WMoO6 (P-6)
functional: r2SCAN+U
surface area fraction of the dominant form on the equilibrium crystal shape: 78 %
flatness of the Wulff polyhedron: 1

rhombohedral Li17Zr9N17 (R3m)
functional: r2SCAN
V/N: 10.6 A^3/atom

tetragonal Pd5Pt4Bi (I4/mmm)
functional: r2SCAN
remark: the magnetic order is undecided
magnetic moment: 0.12 μB per atom

monoclinic LiCa2Mg2AlN4 (P21/c)
functional: r2SCAN
mass density: 2.96 g/cc
E_compound − E_competing phases: 14 meV per atom
cohesive energy E_c: 4.28 eV/atom

rhombohedral Sc2InS (R-3m)
functional: r2SCAN
ΔH_f: -1.32 eV/atom

hexagonal La5Sn3C (P63/mcm), (11-20) surface plane
functional: r2SCAN
surface formation energy: 0.87 J/m2

monoclinic Sc9Al4N6 (C2/m)
functional: r2SCAN
shear modulus μ: 96 GPa
E-modulus: 234 GPa

Ti2VBC2 (Cmcm)
functional: r2SCAN
B_0: 259 GPa

tetragonal Ba6Sn5O16 (I4/mmm)
functional: r2SCAN
B_0: 142 GPa

Gd2VO2Se2 (R-3m), (10-17) surface
functional: r2SCAN
remark: perhaps lowered by a distortion
surface formation energy: 0.87 J/m2

monoclinic Sr2SnGe3(PO4)6 (Cm)
functional: r2SCANh
ΔH_f: -2.41 eV/atom

rhombohedral GeOs4Te7 (R3), (12-32) surface plane
functional: r2SCAN
surface formation energy: 1.01 J/m2

orthorhombic CaRhSn2 (Cmcm), neutral calcium vacancy
functional: r2SCAN
change in net magnetic moment per vacancy: 0.00 μ_B

MnFeCo2 (P4/mmm)
functional: r2SCAN
mass density: 8.28 g/cc
E_compound − E_competing phases: 15 meV per atom
cohesive energy E_c: 4.53 eV/atom
Fermi-level density of states: 0.31 per eV per atom

2H-WS2 (P63/mmc), (0001) surface
functional: r2SCAN+D4
ionisation energy: 5.51 eV
expt.: WS2 (R3m): ionisation energy = 5.74 eV (film, 1 layer)

TlAg3Mg8Ga4Se16 (Imm2)
functional: HSEsol
computed band gap E_g: 1.48 eV

orthorhombic Cu3OCl (Cmme), oxygen vacancy
functional: the study of a defect in HSE06 (with r2SCAN+rVV10's lattice and size correction)
defect acceptor ionization energy E_A − E_V calculated with HSE06: 2.13 eV
HSE06-calculated depth of the deepest oxygen vacancy defect level, measured from the nearer of the VBM and CBM: 0.15 eV

tetragonal Nb2N3 (P-4m2)
functional: PBEsol
B_0: 334 GPa
expt.: Nb2N3 (Pnma): bulk modulus = 300 GPa (compression in a diamond anvil cell)

cubic Cs2HgRu(CN)6 (Fm-3m), (331) surface plane
functional: r2SCAN
remark: perhaps lowered by a distortion
surface formation energy: 0.34 J/m2

rhombohedral Ti2Hg2N (R-3m)
functional: r2SCAN
average surface energy of the equilibrium crystal shape: 0.66 J/m2
surface area fraction of the dominant form on the equilibrium crystal shape: 63 %
flatness of the Wulff polyhedron: 3.13
elongation of the Wulff shape: 1
sphericity of the Wulff shape: 0.71
energy of formation of a 5 nm nanocrystal: -0.778 eV/atom

rhombohedral Mg4Al11O20 (R-3m)
functional: r2SCAN
V/N: 9.4 A^3/atom

orthorhombic GeSi2O6 (Pbcn)
functional: HSE06
computed smallest direct gap: 5.99 eV

monoclinic Zr9N11 (P2/m), compare: mixture
functional: PBEsol against the same mixture relaxed again
energy above the competing phase assemblage at the GGA-PBEsol level: 94 meV per atom

LaBr2 (P-3m1)
functional: r2SCAN+D4
B_0: 17 GPa